Sc₂Se₃ (scandium(III) selenide) in R-3m, #166 was studied in LDA, where its energy of formation equals -1.7 eV per atom.
ordered Sn₀.₅Ge₀.₅ in F-43m, #216 (+3% biaxial strain in the (001) plane) was studied in LDA, where its lowest optical phonon at the zone centre (negative if imaginary) equals 226.9 cm⁻¹.
GaAlAsSb in R3m, #160 (+2% uniaxial strain along [0001], other dimensions held) was studied in HSE06@PBE, where its calculated smallest direct gap equals 0.899 eV.
Within PBE+D3(BJ), WMo3Te8 in Pm is found to have a density of states within about 0.4 eV of the Fermi level of 0.355 states/eV per atom.
K₂Zn₃P₂I₂ in Ima2, #46 was studied in PBE, where its volume equals 30 Å³ per atom.
Within MACE-MPA-0 (machine-learned potential), zinc-blende ZnTe (+2% biaxial strain in the (001) plane) is found to have an energy relative to the unstrained cell of 3.935 meV/atom and a mean in-plane stress, positive in tension of 1.038 GPa.
In₂Ga₂P₃As in Pmm2, #25 was studied in revPBE+D3(BJ) (remark: doubtful: it includes the strain energy of another functional's geometry), where its energy of formation equals -0.2 eV per atom.
NiAl₇ in C2/m, #12 was studied in PBEsol, where its calculated band gap equals 0.0 eV.
MnP2O7 in P21 was studied in PBE+U, where its lattice constant a equals 4.774 Å, its lattice constant b equals 7.886 Å, its lattice constant c equals 6.889 Å and its β of the conventional cell equals 105.8 °.
Y₂InGaO₆ in P-6m2, #187 (-1% uniaxial strain along [11-20]) was studied in r2SCAN, where its hole mass (harmonic mean over directions) equals 1.254 m_e, its energy relative to the unstrained cell equals 0.667 meV/atom and its uniaxial stress, positive in tension equals -1.621 GPa.
quartz (silica) in P3₂21, #154 was studied in PBE (remark: doubtful: it includes the strain energy of another functional's geometry), where its energy of formation equals -2.8 eV per atom. Experiment gives it a formation enthalpy of -910.6 kJ/mol (298.15 K, CODATA key value).
Within r2SCAN, ordered Cd₀.₇₅Zn₀.₂₅Se in Pc, #7 is found to have a hole mass (harmonic mean over directions) of 0.280 m_e and an energy relative to the P21 order of 3.052 meV/atom.